rhombohedral Zr2VAl3 (#166), ε = +2.4% along [0001], all other strain components zero | TM | total magnetic moment per atom: 0.14 μB/atom
monoclinic KTlPdCl3Br (#6) | HSE06 | mass density: 3.914 g/cm³ | mean NN distance: 2.619 angstrom | lattice parameter along the a axis: 7.226 angstrom | b-axis length: 4.275 angstrom | c: 7.370 angstrom | cell angle beta (conventional cell): 92.41 °
rhombohedral Cd3ZnSeTe3 (#160) | r2SCAN | atomic volume: 31.9 A^3/atom
MgCd2ZnO4 (R3m), +5.4% shear strain between [0001] and [11-20] | r2SCAN (remark: without LO-TO splitting) | highest-frequency Γ mode without LO–TO splitting: 612 1/cm
monoclinic CdZn3Se3Te (#8), +3% axial strain in the [001] direction | HSE06 (remark: without LO-TO splitting) | highest-frequency Γ mode without LO–TO splitting: 197 1/cm
Mg2SeTe (R-3m), at 1 GPa | LDA | atomic volume: 21.9 A^3/atom
InAl3B2Sb6 (P3m1) | PBEsol | bulk modulus B: 57 GPa
trigonal GaAl2N3 (#156), biaxially strained by -1% in the (0001) plane | PBEsol | calculated band gap: 2.91 eV; vs experimental value: GaAl2N3 (alloy, P63mc): band gap = 4.87 eV (film, optical transmittance and reflectance)
InSbSe2 (P4/mmm) | MACE-MPA-0 (machine-learned potential) | lowest optical-branch frequency at the BZ center (negative for an imaginary mode): -80.60 1/cm
ScSbS (P4/nmm) | PBEsol | N(E) within ~0.2 eV of EF: 0.370 states/eV per atom | Voigt–Reuss–Hill shear modulus: 45.77 GPa | isotropic Young's modulus in the Voigt–Reuss–Hill (VRH) scheme: 111.8 GPa | C11: 164.7 GPa | C12: 48.64 GPa | C13: 18.81 GPa
tetragonal Rh2NiSb (#139) | TASK | total magnetic moment per atom: 0.24 μB/atom
rhombohedral NaFe2IO6 (#146) | r²SCAN+rVV10 | heat of formation: -1.31 eV/atom
rhombohedral SrYAlGa3 (#160) | PBEsol | heat of formation: -0.48 eV/atom
YScCTe (P-3m1) | PET-MAD-S 1.6 (machine-learned potential) | lowest optical-branch frequency at the BZ center (negative for an imaginary mode): 80.61 1/cm
monoclinic HfO2, [001], [010] shear strain component = +3.38% | mTASK | calculated Eg^dir: 5.789 eV; vs experimental value: unstrained HfO2 (monoclinic, P21/c): smallest direct gap = 5.61 eV (powder, 300 K, diffuse reflectance)
PbCuAgGeS3Se (P1) | DD-r²SCANH | calculated Eg^dir: 2.247 eV